DFT results

Q: What does r2SCAN give for ZrSi2O6 (C2/c, no. 15)?
A: The ΔH_f is -3.23 eV/atom.

Q: What does r2SCAN+rVV10 give for Au2SbAsTe2 (P21/c, no. 14)?
A: The ΔH_f is -0.08 eV/atom.

Task: estimate the r2SCAN result for Cu2Pb4Se5 (C2/m, no. 12).
Answer: ΔH_f -0.49 eV/atom

Q: What does r2SCAN give for AgAuInGaTe3Se (P1)?
A: The ΔH_f is -0.35 eV/atom.

Q: What does r2SCAN+rVV10 give for HfSc2LiO2N2 (R-3m, no. 166)?
A: The ΔH_f is -2.70 eV/atom.

Q: What does r2SCAN+rVV10 give for PdSr3H4O (P4/mmm, no. 123)?
A: The ΔH_f is -1.02 eV/atom.

Task: estimate the r2SCAN result for Au3Cu4 (Immm, no. 71).
Answer: ΔH_f -0.05 eV/atom

Task: estimate the r2SCAN result for Ti3Sc4O12 (P-1, no. 2).
Answer: ΔH_f -3.60 eV/atom

Task: estimate the r2SCAN result for Pb2ZnPtLa2Sr2 (P-4m2, no. 115).
Answer: ΔH_f -0.64 eV/atom

Q: What does r2SCAN give for Pd2MgCaSr (Pnma, no. 62)?
A: The ΔH_f is -0.53 eV/atom.

Task: estimate the r2SCAN+U result for Ni3Hg2O8 (C2/m, no. 12).
Answer: ΔH_f -0.63 eV/atom

As measured, LiNiO2 (R-3m) has a formation enthalpy of -593.2 kJ/mol (powder, 298 K, high-temperature oxide melt drop solution calorimetry).
Task: estimate the r2SCAN+U result for LiNiO2 (I-4m2).
Answer: ΔH_f -1.50 eV/atom

Task: estimate the r2SCAN result for Hf3TaPbBi3 (R3).
Answer: ΔH_f -0.03 eV/atom

Task: estimate the r2SCAN+rVV10 result for Cd3PI2 (P-3m1, no. 164).
Answer: ΔH_f -0.34 eV/atom

Task: estimate the HSE06 result for Al5Sc3O12 (R3, no. 146).
Answer: ΔH_f -3.30 eV/atom

Task: estimate the r2SCAN result for KCuCdTe2 (Pnma).
Answer: ΔH_f -0.63 eV/atom